When Ca2AlNbO6 (P21/c) is calculated with LDA, the a-axis length is 5.284 Å, the unit cell dimension b is 5.371 Å, the unit-cell parameter c is 9.169 Å and the angle between the a and c axes is 125.01 deg. Measurements on Ca2AlNbO6 (P21/c) find a = 5.374, b = 5.414 Å (X-ray powder diffraction, on the paper's own axes).
When cubic Laves phase YIr2 is calculated with BLYP, the formation energy is -0.92 eV atom⁻¹. In experiments on YIr2 (Fd-3m), the formation enthalpy is -178.2 kJ/mol (powder, direct synthesis calorimetry at 1473 K).
When PbO (P4/nmm, No. 129) is calculated with r2SCAN+D3, the ε(0) is 15.5. Experimentally, PbO (P4/nmm) has a static permittivity of 25.9 (tetragonal).
When MnSn2 (I4/mcm, No. 140) is calculated with r2SCAN+D3 (remark: in its own antiferromagnetic order), the total magnetic moment per atom is 0.00 μB per atom.
When spinel ZnCr2S4 (Fd-3m, No. 227) is calculated with MS2, the cell volume per atom is 17.8 Å3/atom. In the lab, it shows a volume of 17.72 Å³/atom (diffraction).
We ran r2SCANh on TlCr5Se8 (C2/m) and found that its cell volume per atom is 21.8 Å3/atom. Experiment gives it a volume of 20.76 Å³/atom (diffraction).
We ran r2SCAN0 on Sc2Al (P63/mmc, No. 194) and found that its cell volume per atom is 21.3 Å3/atom.
When CsLu7Se11 (Cmce, No. 64) is calculated with rev-vdW-DF2, the cell volume per atom is 28.1 Å3/atom. As measured, it has a volume of 28.19 Å³/atom (293 K, diffraction).
When α-Li3N (based on the r2SCAN crystal structure) is calculated with LC-ωPBE, the calculated bandgap energy is 6.68 eV. Experimentally, it has a band gap of 2.2 eV (300 K).
When chalcopyrite ZnSnP2 (I-42d) is calculated with BEEF-vdW, the c33 is 98.6 GPa, the c44 is 50.2 GPa and the c66 is 49.8 GPa.
We ran HSE06 on RhPb (P6/mmm) and found that its formation energy is -0.27 eV atom⁻¹. Experimentally, it has a formation enthalpy of -33 kJ/mol (high-temperature direct synthesis calorimetry).
When Pb4(BO3)2(SO4) (P21/c) is calculated with r2SCAN, the cell volume per atom is 14.7 Å3/atom. When it is measured, the volume is 14.55 Å³/atom (294 K, diffraction).
We ran r2SCANh on alpha-ZrW2O8 and found that its calculated bandgap energy is 5.05 eV. Experiment gives it a band gap of 4.0 eV (powder).
We ran optB86b-vdW on hedenbergite (CaFeSi2O6) and found that its cell volume per atom is 11.1 Å3/atom. When it is measured, the volume is 11.25 Å³/atom (diffraction).
We ran r2SCAN+rVV10 on cervantite (SbO2) and found that its a-axis length is 5.431 Å, its unit cell dimension b is 4.813 Å and its unit-cell parameter c is 11.801 Å. As measured, it has a = 5.444, b = 4.809, c = 11.769 Å (cervantite (orthorhombic), 300 K, powder XRD full-profile refinement, on the paper's own axes).
When Na3AlF6 (P21/c, No. 14) is calculated with SCAN, the cell volume per atom is 11.3 Å3/atom. In experiments on Na3AlF6 (P21/c), the volume is 11.79 Å³/atom (295 K, diffraction).